First-principles data

intermetallic FePt4Pd3 in I4/mmm, tetragonal by MACE-MPA-0 (machine-learned potential) → isotropic shear modulus μ (Hill approximation) 74.94 GPa, Hill-averaged Young's modulus 201.4 GPa, c11 277.3 GPa, c12 192.0 GPa, c13 179.0 GPa, c33 284.5 GPa
intermetallic Y3TiCo8 in R3m, rhombohedral, under an applied pressure of 5 GPa by PBEsol → largest atomic spin magnetic moment 0.000 μ_B
intermetallic Ti3Pb in Pm-3m, cubic by r²SCAN → density ρ 7.864 g/cm³, mean nearest-neighbour distance 2.970 angstrom, lattice parameter a 4.200 angstrom, ⟨d⟩ from the Ti site to its 12 NNs 2.970 angstrom
Rb2TiBrCl5 in I4mm by HSE06 → calculated smallest valence-to-conduction band gap at the same k-point 3.223 eV
Mg3WN4 in C2/m by HSE06 → calculated smallest valence-to-conduction band gap at the same k-point 3.725 eV
Fe5Ni6Si in C2/m by HSE06 → electronic density of states near the Fermi level (within about 0.4 eV) 0.274 states/eV per atom, spin polarization P close to the Fermi level -22.96 %, largest atomic spin magnetic moment 3.355 μ_B
Mg3Zn5S8 in R3m by PBEsol → mean atomic volume 20.4 Å³/atom
Pb4Po3Te in Pm-3m, cubic by LDA → calculated E_gap 0.32 eV
KTaF6 in R-3m by PBEsol → E_form -3.18 eV/atom
trititanium aluminide in Pm-3n, cubic by SG4 → calculated E_gap 0.00 eV [experiment: Ti3Al (P63/mmc): band gap 0 eV (metallic, no gap)]
indium bismuth selenide InBiSe2 in P4/mmm, tetragonal by PET-OMat-S (machine-learned potential) → E_form -0.32 eV/atom
montroydite (mercuric oxide) in Pnma, orthorhombic, ε_[100] = -0.75%, uniaxial by r²SCAN+D3(BJ) → me* 1.11 m_0
intermetallic NpCo2 in R-3m, rhombohedral by LDA → electronic density of states near the Fermi level (within about 0.4 eV) 2.054 states/eV per atom, largest atomic spin magnetic moment 1.515 μ_B [experiment: NpCo2 (cubic Laves phase (MgCu2 type), Fd-3m): ordered moment 0.5 μB (for Np, neutron diffraction or Mössbauer)]
lanthanum titanium iron oxide LaTi2FeO6 in R3, rhombohedral by PET-OMat-S (machine-learned potential) → isotropic shear modulus μ (Hill approximation) 63.53 GPa, Hill-averaged Young's modulus 168.6 GPa, c11 270.5 GPa, c12 129.8 GPa, c13 113.9 GPa, c33 218.8 GPa
YClAt2 in R3m by HSE06+D3 → density ρ 6.160 g/cm³, mean nearest-neighbour distance 3.063 angstrom, lattice parameter a 4.642 angstrom, cell length c 23.59 angstrom, ⟨d⟩ from the Y site to its 3 NNs 2.680 angstrom
Ba2AgAl in R3m by r²SCAN → θD^el 111.5 K
LiTePSe in R3m by r²SCAN → mean atomic volume 26.6 Å³/atom
lithium orthovanadate in P2/c, monoclinic, ε_[010] = -2%, uniaxial by HSE06 → lattice parameter a 5.028 angstrom, b lattice parameter 5.696 angstrom, cell length c 4.906 angstrom, density ρ 3.403 g/cm³, mean nearest-neighbour distance 1.856 angstrom, distance from vanadium to the closest atom in its first coordination shell 1.716 angstrom
copper germanium sulfide in Imm2, orthorhombic, under an applied pressure of 2.5 GPa by HSE06 → calculated smallest valence-to-conduction band gap at the same k-point 0.790 eV [experiment: Cu2GeS3 (Cc) at ambient pressure: band gap 1.59 eV (exciton photoluminescence)]
BaHOBr in P6_3mc, hexagonal by MGGAC → me* 0.42 m_0
KInF3 in R3 by r²SCAN+D3(BJ) → me* 0.74 m_0
magnesium chromium fluoride MgCrF5 in C2/c, monoclinic, moments aligned ↑↑↓↓ by WC → magnetic moment per atom 0.00 μB per atom
silicon diselenide in P6_3/mmc, hexagonal by PBEsol+D3(BJ) → relative energy E_rel (reference: C2221 structure) 170.5 meV per atom
MgInMnCl6 in P312 by MACE-MPA-0 (machine-learned potential) (remark: without LO-TO splitting) → ω_max(Γ) 236 1/cm
selenium hexafluoride in Im-3m, cubic, under an applied pressure of 6 GPa by GW (G0W0@HSE06) → calculated E_gap 10.61 eV
C7H9N in Fdd2 by HSE06+D3 → lattice parameter a 13.85 angstrom, b lattice parameter 14.52 angstrom, cell length c 6.185 angstrom, density ρ 1.145 g/cm³, mean nearest-neighbour distance 1.131 angstrom, distance from hydrogen to the closest atom in its first coordination shell 1.083 angstrom [experiment: a = 13.782, b = 14.805, c = 6.317 Å (120 K, diffraction, on the paper's own axes)]
intermetallic Cr3Sn in Pm-3n, cubic by WC → mean atomic volume 13.3 Å³/atom
tetragonal strontium stannate in I4/mcm, tetragonal, (001) plane strained biaxially by +3% by PBE0 → calculated E_gap 3.66 eV [experiment: unstrained SrSnO3 (Pnma): band gap 3.93 eV]
intermetallic Co2NiAg3 in P3m1, trigonal, (0001) plane strained biaxially by +1% by r²SCAN → electronic density of states near the Fermi level (within about 0.2 eV) 0.729 states/eV per atom, spin polarization P close to the Fermi level -61.47 %, largest atomic spin magnetic moment 2.028 μ_B
Y8CoAg2 in C2/m by PBEsol → calculated E_gap 0.00 eV
indium bismuthide in P4/nmm, tetragonal, (100) plane strained biaxially by -2.4% by PET-OMat-S (machine-learned potential) → mean atomic volume 30.9 Å³/atom [experiment: unstrained InBi (P4/nmm): volume 29.88 Å³/atom (diffraction)]
Mg3Zn3S5Se in P1, +2.4% uniaxial strain along [100], other dimensions held by HSE06 → calculated E_gap 3.55 eV